Calculated properties

| Crystal | Space group | Case | Theory | Remark | Result | experimental value |
|---|---|---|---|---|---|---|
| CdIn4P4S | R3m | - | HSE06 hybrid DFT | - | theoretical band gap Eg 1.3 eV | - |
| Hf3NbGa2N2 | P3m1 | - | DFT (PBEsol) | - | V/N 15 Å3/atom | - |
| ZnCd3Te3Se | #160 | - | r2SCAN meta-GGA | doubtful | εs 11 | - |
| Ta2Ti5 | #139 | - | PET-OMAD-S (machine-learned potential) | - | E_form 0.1 eV/atom | - |
| β-silver aluminate | - | uniaxial [001] strain of +1.5% | GW (G0W0@PBEsol) | - | theoretical band gap Eg 2.2 eV | unstrained AgAlO2 (Pna21): band gap 2.83 eV |
| Hf4RhCu | #123 | - | DFT (PBEsol) | - | product of resistivity and electron mean free path in the ab plane 12.74 10⁻¹⁶ Ω m²; bulk resistivity × MFP, c direction 27.95 10⁻¹⁶ Ω m²; Poisson's ratio from the Hill-averaged bulk and shear moduli 0.312; aggregate compressional wave velocity VP 4.109 km/s; aggregate shear-wave velocity VS 2.149 km/s; Debye temperature from elastic constants 272.1 K | - |
| AgCu5 | #123 | at a pressure of 10 GPa | rev-vdW-DF2 | - | V/N 12 Å3/atom | - |
| CuSn3O4 | Amm2 | on the lattice of CdSn3O4 | HSE06 hybrid DFT | - | theoretical band gap Eg 0.0 eV | - |
| Cr3Si | Fm-3m | +1.6% uniaxial strain along [001] | DFT (PBEsol) | - | electronic DOS in a window of about ±0.2 eV centered on the Fermi energy 0.852 states/eV per atom; ⟨vF⟩ 2.931 10⁵ m/s; spin polarization near the Fermi level -2.46 %; max. atomic spin moment ms 0.629 μB; total energy per atom referenced to zero strain 1.363 meV per atom; uniaxial stress (tension positive) 2.257 GPa | - |
| KLiBe2As2 | #164 | - | DFT (PBEsol) | - | εs 13 | - |
| magnesium selenate (MgSeO4) | #82 | - | r2SCAN meta-GGA | - | theoretical band gap Eg 5.0 eV | - |
| LaAu2Sn2 | #139 | - | MACE-MPA-0 (machine-learned potential) | without LO-TO splitting | top zone-centre optical mode 196 1/cm | - |
| CrCdAlF6 | #149 | - | HSE06 hybrid DFT | - | max. atomic spin moment ms 2.595 μB | - |
| V6NiPt | #200 | with the lattice vectors of Ta6NiPt | r2SCAN meta-GGA | - | mean distance to the closest neighbouring atom 2.606 Å; V-site bond length averaged over the 14 nearest neighbours 2.974 Å | - |
| CaSr2Sb2 | #164 | - | MS2 | doubtful: it includes the strain energy of another functional's geometry | E_form -1.0 eV/atom | - |
| TaPd2Ni | #123 | -1.2% equibiaxial strain in (001) | r2SCAN meta-GGA | without LO-TO splitting | top zone-centre optical mode 234 1/cm | - |